AlGa4InSb6 (P3m1), Cd incorporated on the Ga sublattice (site 2 of 4), substitution level 1/12 by DFT (PBE) => lattice parameter along the a axis 4.453 angstrom, length of lattice vector c 21.82 angstrom, ⟨d⟩ from the doped site to its 4 NNs 2.801 angstrom, volume change per atom 0.708 %
Hf2O7Y2 (C2/m) by DFT (PBEsol) => lattice parameter along the a axis 6.858 angstrom, lattice parameter b 9.419 angstrom, length of lattice vector c 5.516 angstrom, mass per unit volume 6.118 g/cm3, average nearest-neighbor distance ⟨dNN⟩ 2.009 angstrom, conventional-cell β 99.85 °
Mg4CdS5 (R3m) by DFT (PBE) => lattice parameter along the a axis 4.060 angstrom, length of lattice vector c 49.69 angstrom, mass per unit volume 2.598 g/cm3, average nearest-neighbor distance ⟨dNN⟩ 2.472 angstrom, minimum atomic pair distance r_min 2.460 angstrom
F4PbSn (C222_1) by DFT (PBEsol) => lattice parameter along the a axis 7.172 angstrom, lattice parameter b 7.278 angstrom, length of lattice vector c 8.067 angstrom
CoInO3 (P6_3/mmc) by DFT (PBE) => lattice parameter along the a axis 3.323 angstrom, length of lattice vector c 11.97 angstrom
zinc-blende CdTe (F-43m), In incorporated on the Cd sublattice, substitution level 1/16 by DFT (PBEsol) => lattice parameter along the a axis 6.524 angstrom, ⟨d⟩ from the doped site to its 4 NNs 2.918 angstrom, volume change per atom 1.284 %
Cl6Cs2PbSn (P4/m) by DFT (PBEsol) => lattice parameter along the a axis 7.740 angstrom, length of lattice vector c 5.632 angstrom, mass per unit volume 3.959 g/cm3, average nearest-neighbor distance ⟨dNN⟩ 2.937 angstrom, average nearest-neighbor distance around Cs (CN = 8) 3.698 angstrom
γ-CuTi (P4/nmm) by r2SCAN meta-GGA => lattice parameter along the a axis 3.105 angstrom, length of lattice vector c 5.872 angstrom, mass per unit volume 6.537 g/cm3, average nearest-neighbor distance ⟨dNN⟩ 2.583 angstrom, minimum atomic pair distance r_min 2.539 angstrom; vs observed: a = 3.12, c = 5.92 Å (B11); CuTi (amorphous): density 6.25 g/cm³
Pt3SSe5 (Cm) by r2SCAN+D3(BJ) => lattice parameter along the a axis 12.33 angstrom, lattice parameter b 3.695 angstrom, length of lattice vector c 8.298 angstrom
BiFe2LaO6 (R3), Ti incorporated on the Fe sublattice (site 2 of 2), doped with 12.5% titanium by DFT (PBEsol) => lattice parameter along the a axis 5.472 angstrom, length of lattice vector c 13.33 angstrom, ⟨d⟩ from the doped site to its 6 NNs 1.950 angstrom, volume change per atom 1.878 %
Ag3ClCrO4 (P4/nmm) by DFT-LDA => lattice parameter along the a axis 7.151 angstrom, length of lattice vector c 5.117 angstrom, mass per unit volume 6.030 g/cm3, average nearest-neighbor distance ⟨dNN⟩ 1.985 angstrom, average nearest-neighbor distance around Cl (CN = 6) 2.606 angstrom; vs observed: a = 7.389, c = 5.306 Å (293 K, diffraction)
Ag (Fm-3m) by DFT (PBEsol) => lattice parameter along the a axis 4.053 angstrom, mass per unit volume 10.76 g/cm3, average nearest-neighbor distance ⟨dNN⟩ 2.866 angstrom, minimum atomic pair distance r_min 2.866 angstrom; vs observed: a = 4.09 Å (fcc, 300 K, derived from recommended density), density 10.5 g/cm³ (cubic close-packed)
Cr3Ir (Pm-3n), Ru incorporated on the Ir sublattice, doped with 12.5% ruthenium by r2SCAN meta-GGA => lattice parameter along the a axis 4.603 angstrom, ⟨d⟩ from the doped site to its 12 NNs 2.558 angstrom, volume change per atom -0.148 %
MoO5Sn (P2_1/m) by rev-vdW-DF2 => lattice parameter along the a axis 6.534 angstrom, lattice parameter b 3.881 angstrom, length of lattice vector c 6.989 angstrom, mass per unit volume 5.524 g/cm3, average nearest-neighbor distance ⟨dNN⟩ 1.879 angstrom, conventional-cell β 91.72 °
AlCo (R-3m) by DFT (PBE) => lattice parameter along the a axis 4.031 angstrom, length of lattice vector c 4.939 angstrom, mass per unit volume 6.157 g/cm3, average nearest-neighbor distance ⟨dNN⟩ 2.469 angstrom, average nearest-neighbor distance around Co (CN = 8) 2.469 angstrom; vs observed: AlCo (B2, Pm-3m): density 6.14 g/cm³ (from lattice parameters)
CHfNZr (R3m), Ti incorporated on the Zr sublattice, substitution level 1/7 by r2SCAN meta-GGA => lattice parameter along the a axis 3.245 angstrom, length of lattice vector c 15.95 angstrom, ⟨d⟩ from the doped site to its 6 NNs 2.273 angstrom, volume change per atom -1.359 %
As2CCa2Y2 (P-6m2), Se incorporated on the As sublattice, doped with 12.5% selenium by r2SCAN meta-GGA => lattice parameter along the a axis 4.187 angstrom, length of lattice vector c 11.96 angstrom, ⟨d⟩ from the doped site to its 6 NNs 3.008 angstrom, volume change per atom 0.058 %
alpha-SnO (P4/nmm), N substituting for O, 1 in 16 by r2SCAN+D3(BJ) => lattice parameter along the a axis 3.779 angstrom, length of lattice vector c 4.747 angstrom, ⟨d⟩ from the doped site to its 4 NNs 2.154 angstrom, volume change per atom -1.583 %
C3NbTa2 (P-3m1), W incorporated on the Nb sublattice, substitution level 1/4 by r2SCAN meta-GGA => lattice parameter along the a axis 3.153 angstrom, length of lattice vector c 7.721 angstrom, ⟨d⟩ from the doped site to its 6 NNs 2.222 angstrom, volume change per atom -0.727 %
O2SZn3 (Imm2) by DFT (PBE) => lattice parameter along the a axis 3.473 angstrom, lattice parameter b 10.42 angstrom, length of lattice vector c 4.822 angstrom, mass per unit volume 4.952 g/cm3, average nearest-neighbor distance ⟨dNN⟩ 2.059 angstrom, minimum atomic pair distance r_min 2.008 angstrom
fergusonite YNbO4 (C2/c) by r2SCAN meta-GGA => lattice parameter along the a axis 7.083 angstrom, lattice parameter b 10.98 angstrom, length of lattice vector c 5.093 angstrom, mass per unit volume 5.527 g/cm3, average nearest-neighbor distance ⟨dNN⟩ 1.952 angstrom, conventional-cell β 131.8 °; vs observed: a = 7.645, b = 10.999, c = 5.317 Å (structure refinement by Weitzel & Schröcke, on the paper's own axes), density 5.57 g/cm³ (β-fergusonite, calculated from cell)
Ge2SiC (P3m1), Sb substituting for Ge (next to 1 C), 1 in 18 by DFT (PBE) => lattice parameter along the a axis 3.621 angstrom, length of lattice vector c 6.113 angstrom, average distance from the impurity site to its closest neighbour 2.194 angstrom, volume change per atom 1.861 %
Na2CaOF2 (P4/mmm), Ag substituting for Ca, under +1% of biaxial strain in the (001) plane (on the ordered crystal's own axes), 1 in 4 by DFT (PBEsol) => lattice parameter along the a axis 4.693 angstrom, length of lattice vector c 4.454 angstrom, ⟨d⟩ from the doped site to its 6 NNs 2.335 angstrom, volume change per atom -1.870 %
O8V3W (Pmm2) by r2SCAN meta-GGA => lattice parameter along the a axis 3.893 angstrom, lattice parameter b 6.049 angstrom, length of lattice vector c 8.530 angstrom